Calculated properties

PET-OMAD-S (machine-learned potential) run on TaNbSe8 (P422) finished: cell volume per atom = 22.0 Å³ per atom
GGA-PBE run on CaSO4 (F-43m, #216) finished: cell volume per atom = 25.7 Å³ per atom [experiment: CaSO4 (Cmcm): volume = 12.72 Å³/atom (diffraction)]
GGA-PBE run on α-quartz GeO2 (P3221) finished: cell volume per atom = 14.4 Å³ per atom [experiment: volume = 13.54 Å³/atom (298 K, diffraction)]
PBE+D3(BJ) run on ordered Sb2Se1.5Te1.5 (Pm, #6) finished: cell volume per atom = 29.5 Å³ per atom
GFN1-xTB (tight binding) run on SnGeSi4 (P-1, #2) finished: cell volume per atom = 23.7 Å³ per atom
r2SCAN meta-GGA run on ordered AlP0.4As0.6 (I-4m2, #119) finished: cell volume per atom = 21.9 Å³ per atom
AM05+U run on Ba2MnSnO6 (P-3m1, #164) finished: cell volume per atom = 15.4 Å³ per atom
GGA-PBEsol run on PtPdSi2 (Pmn2_1, #31) finished: cell volume per atom = 14.7 Å³ per atom
WC run on zinc blende MgSe finished: cell volume per atom = 26.2 Å³ per atom
PET-OMAD-S (machine-learned potential) run on ullmannite-type PdSbS (P2_13, #198) finished: cell volume per atom = 19.5 Å³ per atom
MACE-MPA-0+D3(BJ) (machine-learned potential) run on spinel Y2CdSe4 (Fd-3m, #227) finished: cell volume per atom = 28.7 Å³ per atom
GGA-PBEsol run on L12 PdPt3 finished: cell volume per atom = 14.8 Å³ per atom
rev-vdW-DF2 run on RhAsSe3 (C2/m, #12) finished: cell volume per atom = 22.6 Å³ per atom
Stillinger-Weber (force field) run on Cd3ZnTe3Se (R3m, #160) finished: cell volume per atom = 30.9 Å³ per atom
GGA-PBE run on Pd2Ni3 (C2/m, #12) finished: cell volume per atom = 12.8 Å³ per atom
GFN1-xTB (tight binding) run on InGa2AlP4 (C2, #5) finished: cell volume per atom = 22.9 Å³ per atom
GGA-PBEsol run on CaSrF4 (R-3m) finished: cell volume per atom = 14.6 Å³ per atom
MACE-MPA-0 (machine-learned potential) run on GeSb2Se2Te2 (R-3m, #166) finished: cell volume per atom = 27.7 Å³ per atom
r2SCAN+rVV10 run on Pt finished: cell volume per atom = 15.1 Å³ per atom [experiment: volume = 15.08 Å³/atom (diffraction)]
MEAM (force field) run on MoPt2 (Immm, #71) finished: cell volume per atom = 14.9 Å³ per atom [experiment: volume = 14.77 Å³/atom (diffraction)]
revPBE run on InZnSiN3 (Cc, #9) finished: cell volume per atom = 12.4 Å³ per atom
GGA-PBEsol run on CaHfS3 (Pnma) finished: cell volume per atom = 20.8 Å³ per atom
rigid-ion Morse (force field) run on MgZnO2 (P3m1) finished: cell volume per atom = 11.8 Å³ per atom
rev-vdW-DF2 run on NiSBr (Pmmn, #59) finished: cell volume per atom = 19.9 Å³ per atom